Calculated properties

Compound & Space group & Case & Functional & Theoretical min. direct gap [eV] & lab value \\
\hline
SrCaF4 & P4/mmm & - & GW (G0W0@PBE) & 10.06 & - \\
tetragonal lanthanum copper oxyselenide & No. 129 & - & r²SCAN+rVV10 & 1.856 & band gap = 2.8 eV (ZrCuSiAs type) \\
cubic gallium(III) arsenide & - & - & GW (G0W0@PBE) & 0.966 & band gap = 1.42 eV (sphalerite, 298 K) \\
cubic Cd4SeTe3 & No. 215 & - & HSE06@PBE & 1.417 & - \\
CdF4Zn & - & atomically thin sheet & HSE06 & 6.308 & - \\
monoclinic HfO8SiTi2 & No. 10 & - & LAK & 2.255 & - \\
rhombohedral AlGa2LuS6 & No. 146 & (0001) plane strained biaxially by +1.5% & rev-vdW-DF2 & 1.271 & - \\
tetragonal Pb3S7Zr2 & No. 139 & - & r²SCANh & 1.818 & - \\
orthorhombic Pb2SSe & No. 38 & - & LDA (VWN) & 0.793 & PbS0.5Se0.5 (alloy, Fm-3m): band gap = 0.33 eV (300 K) \\
sibirskite (BCaHO3) & - & (001) plane strained biaxially by -2% & RPBE+D3 & 5.300 & - \\
orthorhombic As2GaIn & No. 39 & uniaxial strain ε = -1% along [001] & PBE0 & 1.456 & Ga0.5In0.5As (alloy, F-43m): band gap = 0.72 eV (polycrystal, 300 K, direct, n = 5e16 to 2.5e18 cm-3, photoconductivity) \\
BiSb3Se4Te2 & - & atomically thin sheet, strained -1.6% along both in-plane axes & HSE06@PBE & 1.655 & - \\
antiperovskite rubidium auride oxide & - & - & PW91 & 0.273 & - \\
HfO2 & - & sheet & PBEsol & 5.051 & - \\
monoclinic HfO7TiY2 & No. 8 & - & PBE & 4.341 & - \\
orthorhombic Mg3SeTe2 & No. 44 & (010) plane strained biaxially by +2.25% & HSE06@PBE & 2.891 & - \\